Simulation summary

- NbTaMo2 (Fm-3m): PBEsol density of electronic states g(E) within roughly 0.2 eV on either side of the Fermi level 0.587 states/eV per atom, mean carrier speed at the Fermi energy 8.032 10⁵ m/s
- ScCu2In (Fm-3m), on the lattice of TiCu2In: LDA theoretical band-gap energy 0.00 eV
- GaBAsSb (R3m), +2.4% biaxial strain in the (0001) plane: r²SCAN (remark: without LO-TO splitting) ω_max(Γ) 605 cm^-1
- RuCu (P-6m2): PBEsol volume 12.6 Å³/atom
- c-boron monoarsenide: BLYP theoretical minimum vertical band gap 3.287 eV [observed: smallest direct gap 4.12 eV (298 K, ellipsometry)]
- CuAu-ordered GaAlN2 (P-4m2): PBEsol polycrystalline shear modulus in the Voigt-Reuss-Hill approximation 111.2 GPa, E_Hill 280.5 GPa, elastic modulus C11 383.4 GPa, elastic modulus C12 53.27 GPa, elastic modulus C13 153.7 GPa
- BeZnS2 (P3m1), +3% uniaxial strain along [0001], other dimensions held: HSE06@PBE theoretical band-gap energy 4.10 eV
- TaVC2 (P3m1), on the lattice of TaSiC2: r²SCAN theoretical band-gap energy 0.00 eV
- TaSiAs (P4/nmm): PBEsol E_form -0.58 eV atom⁻¹
- wurtzite indium(III) nitride: PBEsol on HSE06 bands+SOC isotropic average of the electron mobility at room temperature 4975 cm²/Vs, μ_e,ab (300 K) 5226 cm²/Vs, mobility of electrons parallel to the c axis at room temperature 4475 cm²/Vs, directionally averaged electron mobility in the plane of the applied strain at room temperature 5226 cm²/Vs, electron drift mobility at room temperature, perpendicular to the strain plane 4475 cm²/Vs, μ_p at room temperature (isotropic average) 52.08 cm²/Vs [observed: electron mobility 3200 cm²/(V s) (wurtzite), electron mobility 3300 cm²/(V s), hole mobility 30 cm²/(V s) (wurtzite, 300 K)]
- zinc(II) oxide (ZnO) (F-43m), +1.2% biaxial strain in the (001) plane: Tersoff (force field) volume 11.9 Å³/atom [observed: unstrained ZnO (P63mc): volume 11.80 Å³/atom (diffraction)]
- ZrAg2Zn (Fm-3m): PBEsol volumetric mass density 8.988 g/cm3, mean nearest-neighbor separation 2.816 Å, a 6.504 Å, avg. NN distance at the Ag site (8 neighbors) 2.816 Å
- AlB2-type MgB2 (P6/mmm), -0.8% biaxial strain in the (11-20) plane: r²SCAN density of electronic states g(E) within roughly 0.2 eV on either side of the Fermi level 0.218 states/eV per atom, mean carrier speed at the Fermi energy 8.756 10⁵ m/s, direction-averaged Drude plasma frequency 7.180 eV, product of resistivity and electron mean free path, averaged over directions 9.146 10⁻¹⁶ Ω m², ΔE vs. the undeformed cell 1.489 meV/atom, mean in-plane stress (negative in compression) -3.248 GPa [observed: MgB2 (P6/mmm): plasma energy 6.3 eV (roughly, along c, from the spectral weight below 1.7 eV, at room temperature, by ellipsometry and reflectivity, on a single crystal)]
- MgZn2Te3 (P3m1): LDA theoretical band-gap energy 1.37 eV
- magnesium germanium nitride (MgGeN2) (P3m1), +0.8% biaxial strain in the (0001) plane: LDA volume 12.0 Å³/atom
- CsCl-type ScRu: r²SCAN electron-phonon resistivity at 300 K 6.7 μΩ·cm
- rocksalt barium monotelluride, +0.75% uniaxial strain along [110]: PBEsol volume 42.1 Å³/atom [observed: unstrained BaTe (Fm-3m): volume 42.62 Å³/atom (diffraction)]
- cubic zinc(II) selenide, +2% biaxial strain in the (111) plane, other dimensions held: LAK theoretical band-gap energy 1.87 eV [observed: unstrained ZnSe (F-43m): band gap 2.7 eV (bulk)]
- LiPN2 (I-42d), +2% uniaxial strain along [100], other dimensions held: HSE06@PBE theoretical band-gap energy 5.11 eV
- 3C-carborundum, -3.6% biaxial strain in the (001) plane: PET-OMAD-S (machine-learned potential) ΔE vs. the undeformed cell 36.54 meV/atom, mean in-plane stress (negative in compression) -16.52 GPa
- Ge2Sn (I41/amd): PET-OMAD-S (machine-learned potential) elastic modulus C44 34.83 GPa, Voigt-Reuss-Hill Poisson ratio ν_VRH 0.283, Vickers hardness predicted by an empirical model 4.071 GPa, isotropic aggregate V_P 4.028 km/s, polycrystalline shear wave velocity 2.217 km/s, Debye temperature Θ_D from the average sound velocity 246.3 K
- zinc-blende BP (F-43m), -3% biaxial strain in the (111) plane: PBEsol+D3(BJ) volume 10.7 Å³/atom [observed: unstrained BP (F-43m): volume 11.77 Å³/atom (diffraction)]
- L12 PtCu3: PBE density of electronic states g(E) within roughly 0.2 eV on either side of the Fermi level 0.451 states/eV per atom, mean carrier speed at the Fermi energy 5.135 10⁵ m/s
- ordered Sn0.75Ge0.25O2 (Immm): PBEsol volume 11.5 Å³/atom